Computed values

La2O2(O2) (C2/m) was studied in r2SCAN, where its single-crystal elastic constant C44 equals 69.3 GPa, its single-crystal elastic constant C55 equals 63.7 GPa, its single-crystal elastic constant C66 equals 55.1 GPa, its single-crystal elastic constant C15 equals 12.5 GPa, its single-crystal elastic constant C25 equals -0.3 GPa and its single-crystal elastic constant C35 equals 21.7 GPa.
Sr2Pd5Zn4 (Fmmm, #69) was studied in r2SCAN, where its V/N equals 19.5 Å³ per atom.
Within r2SCAN, Cu5Zn2Ge (I4/mmm, #139) is found to have a single-crystal elastic constant C11 of 192 GPa, a single-crystal elastic constant C12 of 84.0 GPa, a single-crystal elastic constant C13 of 137 GPa, a single-crystal elastic constant C33 of 151 GPa, a single-crystal elastic constant C44 of 84.2 GPa and a single-crystal elastic constant C66 of 53.3 GPa.
Within r2SCAN + SOC, VPt2 (Cmcm, #63) is found to have an orbital magnetic moment of vanadium with spins along the b axis of 0.043 μ_B, an orbital magnetic moment of platinum with spins along the b axis of 0.001 μ_B, an orbital moment of V for a-axis magnetisation of 0.057 μ_B and an orbital moment of Pt for a-axis magnetisation of -0.010 μ_B.
Within r2SCAN+rVV10, LaTe (P63/mmc) is found to have an interband part of Im ε(ω) at a photon energy of 3 eV of 5.1 and an interband part of Im ε(ω) at a photon energy of 5 eV of 9.3.
Mg3Rh4Sn (R-3m, #166) was studied in r2SCAN, where its real part ε1 of the complex permittivity for 633 nm light equals -3.8 and its imaginary permittivity ε″ at 633 nm equals 16.
K2PuO3 (C2/m, #12) was studied in r2SCAN, where its magnetic polarization J equals 0.45 T.
Ag2AuZn6 (C2/m, #12) was studied in r2SCAN, where its Ag 4d orbital occupancy per atom equals 9.9, its barycentre of the filled part of the Ag 4d band referenced to the Fermi energy equals -5.33 eV, its Au 5d orbital occupancy per atom equals 9.8, its barycentre of the filled part of the Au 5d band referenced to the Fermi energy equals -5.03 eV, its Zn 3d orbital occupancy per atom equals 10 and its barycentre of the filled part of the Zn 3d band referenced to the Fermi energy equals -7.59 eV.
Y2SnF8 (C2/m) was studied in r2SCAN, where its B/G equals 2.10, its speed of sound (longitudinal) equals 4.95 km/s, its transverse elastic wave velocity vt equals 2.67 km/s, its average elastic wave velocity vm equals 2.98 km/s, its ΘD equals 377 K and its minimum lattice thermal conductivity equals 1.0 W/(m·K).
Within r2SCAN, B20 rhodium germanide is found to have a formation energy of -0.49 eV/atom. Measurements on RhGe (Pnma) find a formation enthalpy of -110 kJ/mol, or -0.59 eV per atom (by direct synthesis calorimetry).
Within r2SCAN+U, LiBaTiF6 (C2/c, #15) is found to have a Ti–F nearest-neighbor distance of 1.97 Å, a Li–F nearest-neighbor distance of 2.00 Å and a Ba–F nearest-neighbor distance of 2.60 Å.
Within r2SCAN, Sr7Au3 (P6_3mc, #186) is found to have an interband part of Im ε(ω) at a photon energy of 3 eV of 2.3 and an interband part of Im ε(ω) at a photon energy of 5 eV of 3.8.
Within r2SCAN, AgIn2Al (R3m, #160) is found to have an interband part of Im ε(ω) at a photon energy of 3 eV of 7.7 and an interband part of Im ε(ω) at a photon energy of 5 eV of 1.5.
Within r2SCAN, La5Ru2Sb (I4/mcm) is found to have a La–Ru nearest-neighbor distance of 2.86 Å and a La–Sb nearest-neighbor distance of 3.46 Å.
HfCo2Zn (Fm-3m, #225) was studied in r2SCAN, where its max. atomic-sphere spin moment ms equals 1.18 μ_B.
Within HSE06, CsRb2SrBr5 (Immm, #71) is found to have a theoretical minimum direct energy gap of 5.00 eV and a theoretical band gap with SOC of 4.94 eV.
Within r2SCAN+U shifted to the HSE06 gap, MgNiGeO4 (Imma, #74) is found to have an index of refraction along a at a wavelength of 589 nm of 1.86, a refractive index at 589 nm for light polarized along b of 1.89 and a refractive index for 589 nm light polarised parallel to the c-axis of 1.88.
AgGe2TeSe2 (Cmc21) was studied in r2SCAN+rVV10, where its mean ε2 over 800–2500 nm (interband only, no Drude term) equals 9.0.
YBS3 (P2_1/c, #14) was studied in r2SCAN, where its K0 equals 60 GPa.
Within r2SCAN+U, lutetium chromite (Pnma, #62) is found to have a Cr NQCC (absolute value) of 2.80 MHz and a highest ν_NQR(Cr) of 1.43 MHz.
Within r2SCAN, CaY3Ir (P21/m) is found to have an Y 4d orbital occupancy per atom of 2.1, a barycentre of the filled part of the Y 4d band referenced to the Fermi energy of -1.65 eV, an Ir 5d orbital occupancy per atom of 8.1 and a barycentre of the filled part of the Ir 5d band referenced to the Fermi energy of -2.81 eV.
Within r2SCAN, Y2Fe2Ir3B4 (Fmmm) is found to have a modulus of rigidity of 75.2 GPa, an E of 200 GPa, a Poisson's ratio (μ) of 0.33, a theoretical density of 10.2 g/cm^3, a bulk modulus (K) of 197 GPa and a universal anisotropic index of 1.2.
Hf2RuPt (Cmcm, #63) was studied in r2SCAN, where its total DOS at the Fermi energy calculated with SOC equals 0.28 per eV per atom and its cohesive energy with SOC equals 6.82 eV/atom.
Within r2SCAN, LaPtCuIn2 (P4/nmm, #129) is found to have an interband part of Im ε(ω) at a photon energy of 3 eV of 9.6 and an interband part of Im ε(ω) at a photon energy of 5 eV of 7.6.
Within r2SCAN, BaAuGa2Ge (P4mm, #99) is found to have a CIE 1976 lightness of 79, an a* coordinate in CIELAB color space of 2, a CIELAB b* of 4 and a chroma C* of 5.
Within r2SCAN, ZrZn22 (Fd-3m, #227) is found to have an absorption cross section per unit volume of a small sphere in water from 400 to 700 nm of 7.0 μm²/μm³ and an absorption cross section per unit volume of a small sphere in water from 700 to 1350 nm of 2.3 μm²/μm³.
Within r2SCAN, Nb14VW (P4/mmm, #123) is found to have a K0 of 177 GPa.
Within r2SCAN, Hf4GaBi (I422, #97) is found to have a Bader volume averaged over Hf sites of 19.7 Å^3, a Bader volume averaged over Ga sites of 21.8 Å^3 and a Bader volume averaged over Bi sites of 27.3 Å^3.
Ba4Sn9Bi3 (P6_3/mmc, #194) was studied in r2SCAN, where its Bader volume averaged over Ba sites equals 28.9 Å^3, its Bader volume averaged over Sn sites equals 33.7 Å^3 and its Bader volume averaged over Bi sites equals 36.6 Å^3.
C14H18ClCuN4S2 (P-1, #2) was studied in r2SCAN+rVV10, where its E_hull equals 169 meV per atom, its cohesive energy Ec equals 4.64 eV/atom and its theoretical density equals 1.64 g/cm^3.
Within r2SCAN+rVV10, InCrTe2 (P-3m1, #164) is found to have a Cr–Te nearest-neighbor distance of 2.78 Å and an In–Te nearest-neighbor distance of 3.32 Å.
Within r2SCAN, YIrAl11 (C2/m, #12) is found to have an intraband plasma frequency of 5.39 eV, an rms Fermi velocity ⟨v_F²⟩^(1/2) of 6.90 ×10⁵ m/s, a ρ0λ product of 12.7 ×10⁻¹⁶ Ω m², a plasma frequency along the direction where it is lowest of 4.49 eV, a maximum plasma energy ħω_p of 6.26 eV and a resistivity–mean free path product along the best axis of 9.67 ×10⁻¹⁶ Ω m².